Calculations on 1T-HfSe2 (P-3m1) (+3% uniaxial strain along [1-100]) with LDA yield a computed E_g (direct) of 1.118 eV. As measured, unstrained HfSe2 (1T, P-3m1) has a smallest direct gap of 2.02 eV (reflectivity).

With HSE06, we obtain for Na2ThAs2 (P-3m1) a c33 of 60.06 GPa, a c44 of 28.67 GPa, a Poisson's ratio (Hill) of 0.233, a longitudinal wave speed c_L in a polycrystal of 3.980 km s⁻¹, a transverse acoustic velocity v_T in polycrystalline form of 2.348 km s⁻¹ and a Debye temperature derived from elastic moduli of 260.4 K.